Experiment gives unstrained Li (Im-3m) a resistivity of 9.35 μΩ cm (298 K).
Task: estimate the PBEsol result for Li [Im$\bar{3}$m, no. 229] (-0.75% (111) biaxial strain).
Answer: room-temperature resistivity 11.2 μΩ·cm

In the lab, unstrained CaSi (Cmcm) shows a resistivity of 282 μΩ cm (polycrystal, 273 K).
Q: What does PBEsol give for CrB-type CaSi (-0.8% (001) biaxial strain)?
A: The room-temperature resistivity is 32.3 μΩ·cm.

Experiment gives Ba (Im-3m) a resistivity of 36 μΩ cm (293 K).
Q: What does r²SCAN give for bcc Ba?
A: The room-temperature resistivity is 24.9 μΩ·cm.

When unstrained AuSn (P63/mmc) is measured, the resistivity is 11.1 μΩ cm (298 K).
Task: estimate the PBEsol result for delta-AuSn [P63/mmc] (+1% biaxial strain in the (11-20) plane).
Answer: room-temperature resistivity 11.0 μΩ·cm

Task: estimate the r²SCAN result for Au2InSn [P-6m2].
Answer: room-temperature resistivity 12.2 μΩ·cm

Task: estimate the PBEsol result for TiMoC [I-4m2] (on the lattice of VMoC).
Answer: room-temperature resistivity 38.5 μΩ·cm

As measured, In (I4/mmm) has a resistivity of 8.77 μΩ cm (295 K).
Task: estimate the PBEsol result for In [I4/mmm, no. 139].
Answer: room-temperature resistivity 7.7 μΩ·cm

In experiments on CoSi2 (fluorite, Fm-3m) at ambient pressure, the resistivity is 15 μΩ cm (298 K, approximate).
Task: estimate the PBEsol result for fluorite-type CoSi$_2$ (under 8 GPa pressure).
Answer: room-temperature resistivity 8.0 μΩ·cm

Experiment gives Zn (P63/mmc) at ambient pressure a resistivity of 5.92 μΩ cm (298 K, conductivity).
Q: What does r²SCAN give for hexagonal close-packed Zn (under 5 GPa pressure)?
A: The room-temperature resistivity is 4.9 μΩ·cm.

Task: estimate the PBEsol result for the zirconium titanium carbide ZrTiC [R3m, no. 160].
Answer: room-temperature resistivity 22.7 μΩ·cm

In experiments on unstrained Ti (hexagonal), the resistivity is 42 μΩ cm (ideal (bulk) value).
Q: What does r²SCAN give for Ti [Fm$\bar{3}$m, no. 225] (under biaxial strain of +1.6% in the (111) plane, other dimensions fixed)?
A: The room-temperature resistivity is 45.3 μΩ·cm.

When Pt (Fm-3m) at ambient pressure is measured, the resistivity is 9.8 μΩ cm (293 K, conductivity).
Q: What does r²SCAN give for Pt (under 3 GPa pressure)?
A: The room-temperature resistivity is 9.7 μΩ·cm.